DFT results

compound & space group & system & experimental value & functional & remark & result \\
\hline
2H-carborundum & P63mc, No. 186 & Rh_{Si} defect & - & r²SCAN, against HSE06's band edges & - & donor ionization energy 1.47 eV; acceptor energy level E_A measured from the top of the valence band 2.23 eV; deepest defect transition level, from the nearer of the VBM and CBM 1.47 eV \\
(103)-oriented BaMg5Ga2 surface & Immm, No. 71 & - & - & r2SCAN meta-GGA & - & γ_surf 0.76 J/m2 \\
(10-14)-oriented Bi2AsTe surface & R-3m, No. 166 & - & - & r²SCAN+rVV10 & - & γ_surf 0.37 J/m2 \\
SnGe2Si & I-42d & - & - & r²SCAN+rVV10 & - & bulk modulus K 71 GPa \\
HgCd2Se3 & Cc, No. 9 & Vac_{Hg} defect & - & the study of a defect in DD-RSH-CAM (with r²SCAN+rVV10's lattice and size correction) & - & donor level below the CBM (DD-RSH-CAM) 0.69 eV; E_A − E_VBM of the defect (DD-RSH-CAM) 0.74 eV; distance of the deepest charge transition level from the closer band edge, calculated with DD-RSH-CAM 0.58 eV \\
Ti35Re & P-6m2 & - & - & r2SCAN meta-GGA & - & magnetic moment per atom 0.00 μB per atom \\
(0001)-oriented CaGdO2 surface & R-3m, No. 166 & - & - & r²SCAN+rVV10 & - & γ_surf 1.32 J/m2 \\
orthorhombic holmium orthochromite & - & - & band gap 3.26 eV (orthorhombic GdFeO3-type perovskite, powder, 300 K, UV-Vis-NIR absorption) & HSE06 hybrid DFT & 4f levels left out & calculated energy band gap 4.44 eV \\
(101)-oriented TiVC surface & I-42d, No. 122 & - & - & r2SCAN meta-GGA & - & γ_surf 2.72 J/m2 \\
(20-1)-oriented Ag4In3Al(SeO4)8 surface & C2/m, No. 12 & - & - & r2SCAN meta-GGA & - & IP 6.15 eV \\
Co2MnAl & Fm-3m, No. 225 & - & saturation magnetisation 0.988 T (bulk) & r2SCAN meta-GGA & - & maximum local magnetic moment 2.86 Bohr magnetons; magnetic polarization J 1.06 T; absolute value of the spin polarization at E_F 38 %; ferromagnetic stabilization energy relative to the lowest competing magnetic order 40 meV per magnetic atom \\
Ca3Mg2Cu2P4 & P-3m1, No. 164 & N_{i} defect & - & a hydrogen-like model (on r²SCAN's band mass) & a hydrogen-like estimate & acceptor energy level E_A measured from the top of the valence band 0.02 eV; deepest defect transition level, from the nearer of the VBM and CBM 0.02 eV \\